{"compound": "CsTaNF₃", "space_group": "P6̄2m, No. 189", "method": "r2SCAN+rVV10", "density [g/cm³]": 5.96, "energy above competing phases [meV/atom]": 241, "cohesive energy [eV/atom]": 5.41}
{"compound": "LaPO₄", "space_group": "P6₂22, No. 180", "system": "temperature: 300", "measured": "LaPO4 (P21/c): thermal conductivity = 3.61 W/(m K) (polycrystal, 298 K, from thermal diffusivity)", "method": "Boltzmann equation in PET-MAD, on a structure that the potential relaxed and DFT didn't", "mean lattice thermal conductivity at 300 K by the Boltzmann equation in a learned potential [W/(m K)]": 2.45, "lattice thermal conductivity in its best direction at 300 K by the Boltzmann equation in a learned potential [W/(m K)]": 3.90, "lattice thermal conductivity in its worst direction at 300 K by the Boltzmann equation in a learned potential [W/(m K)]": 1.73, "ratio of the best direction's lattice thermal conductivity to the worst's at 300 K by the Boltzmann equation in a learned potential": 2.26, "mean lattice thermal conductivity with one isotope of each element at 300 K by the Boltzmann equation in a learned potential [W/(m K)]": 2.48, "mean width of the phonons, as a share of their frequency, at 300 K by the Boltzmann equation in a learned potential [%]": 2.5}
{"compound": "BaRu₂Ge₂", "space_group": "Fddd, No. 70", "method": "r²SCAN", "calculated band gap [eV]": 0.00}
{"compound": "LaBi₂O₃Cl₃", "space_group": "P2₁/m, No. 11", "method": "r2SCAN+D4", "net magnetic moment [μB/atom]": 0.00}
{"compound": "Ba₂Pt₃", "space_group": "Cmce, No. 64", "method": "r2SCAN+rVV10, from the optical spectrum", "plasma energy of the free electrons [eV]": 2.52}
{"compound": "LaRh₃Be₂", "space_group": "P6/mmm, No. 191", "method": "GGA-PBEsol", "logarithmic mean energy of the phonons that couple [meV]": 14.6, "London penetration depth without defects [nm]": 51, "coherence length without defects [nm]": 3839, "product of λ and the phonons' mean square energy [meV²]": 214}
{"compound": "MgGa₂", "space_group": "P6₃/mmc, No. 194", "method": "GGA-PBEsol", "logarithmic mean energy of the phonons that couple [meV]": 7.5, "London penetration depth without defects [nm]": 42, "coherence length without defects [nm]": 910, "spread of the superconducting gap over the Fermi surface [%]": 53, "product of λ and the phonons' mean square energy [meV²]": 110}
{"compound": "Ca₃Zr₂TiO₉", "space_group": "Pnma, No. 62", "method": "at 0 K, the Pockels tensor", "largest clamped Pockels coefficient r [pm/V]": 0.00, "largest clamped n³r over the permittivity along the field [pm/V]": 0.00, "clamped n³r in the best direction [pm/V]": 0.0}
{"compound": "Ra₂SrBr₆", "space_group": "Immm, No. 71", "method": "TASK", "calculated excess of the least direct gap over the band gap in TASK [eV]": 0.00}
{"compound": "ScBe₂P₂", "space_group": "P3̄m1, No. 164", "method": "r²SCAN", "product of λ and the phonons' mean square energy in r2SCAN [meV²]": 444, "logarithmic mean energy of the phonons that couple [meV]": 29.9}
{"compound": "GeMo₂Te₅", "space_group": "P3m1, No. 156", "method": "HSE06 with spin-orbit coupling", "calculated band gap [eV]": 0.00}
{"compound": "Nb₆PdAu", "space_group": "Pm3̄, No. 200", "system": "wavelength: 633, thickness: 10", "method": "r²SCAN", "mean absorption of a small sphere in water from 700 to 1350 nm [μm² per μm³]": 2.8, "mean ε2 of the transitions between bands from 800 to 2500 nm": 77.1}
{"compound": "TcSiP", "space_group": "C2/m, No. 12", "method": "r²SCAN", "density [g/cm³]": 6.19, "energy above competing phases [meV/atom]": 4, "cohesive energy [eV/atom]": 5.33, "states at Fermi level [per eV per atom]": 0.03}
{"compound": "Zr₂NbAu", "space_group": "P4₂/mmc, No. 131", "method": "r²SCAN", "density [g/cm³]": 9.95, "energy above competing phases [meV/atom]": 49, "cohesive energy [eV/atom]": 5.60, "states at Fermi level [per eV per atom]": 0.54}
{"compound": "La2ThO4Te", "space_group": "P4/mmm", "system": "temperature: 300", "method": "r²SCAN", "lattice thermal conductivity in its best direction at 300 K by the Boltzmann equation in r2SCAN [W/(m K)]": 8.42, "lattice thermal conductivity in r2SCAN at 300 K in the worst direction [W/(m K)]": 3.24, "ratio of the lattice thermal conductivity in r2SCAN at 300 K in the best direction to that in the worst": 2.6, "mean lattice thermal conductivity with one isotope of each element at 300 K by the Boltzmann equation in r2SCAN [W/(m K)]": 6.77, "mean width of the phonons, as a share of their frequency, in r2SCAN at 300 K [%]": 1.9, "share of the heat-carrying phonons' scattering that is by four-phonon collisions at 300 K by the Boltzmann equation in r2SCAN [%]": 6}
{"compound": "Y₃AlBr₃", "space_group": "Pm3̄m, No. 221", "method": "r²SCAN", "density [g/cm³]": 4.45, "energy above competing phases [meV/atom]": 42, "cohesive energy [eV/atom]": 4.20, "states at Fermi level [per eV per atom]": 0.19}
{"compound": "Ir₃AgZn₂Al₂", "space_group": "P4/mmm, No. 123", "system": "spin-restricted", "method": "r²SCAN", "volume [Å³/atom]": 14.0}
{"compound": "La₂CI₂", "space_group": "R3̄m, No. 166", "method": "r2SCAN+D4", "formation energy [eV/atom]": -1.11}
{"compound": "ScGeS₃", "space_group": "R3̄, No. 148", "method": "r2SCAN+rVV10", "highest vibration at Γ, without the longitudinal shift [cm⁻¹]": 385, "frequency of the strongest Raman line [cm⁻¹]": 305, "scattering efficiency of the strongest Raman line above 50 cm⁻¹ [10⁻⁹ per cm and steradian]": 3262.2, "scattering efficiency of all the Raman lines above 50 cm⁻¹, longitudinal ones aside [10⁻⁹ per cm and steradian]": 8214.7, "share of the strongest Raman line in the area of all above 50 cm⁻¹, longitudinal ones aside [%]": 40}
{"compound": "NaNO", "space_group": "C2/m", "method": "HSE", "calculated least direct gap [eV]": 3.77}
{"compound": "Nb₂Se", "space_group": "P4/nmm, No. 129", "method": "r2SCAN with the coupling to phonons", "Sommerfeld coefficient γ in r2SCAN [mJ/(mol K²)]": 8.55}
{"compound": "Zr3Re3SiP2", "space_group": "P-62m", "method": "phonons alone in PBEsol, at 300 K", "mean free path of electrons at 300 K [nm]": 7.2}
{"compound": "CsBr₂Cl", "space_group": "Pmc2₁, No. 26", "method": "r2SCAN+rVV10", "formation energy [eV/atom]": -1.19}
{"compound": "NaRe2O6", "space_group": "Fm-3m", "method": "r²SCAN", "formation energy [eV/atom]": -1.84}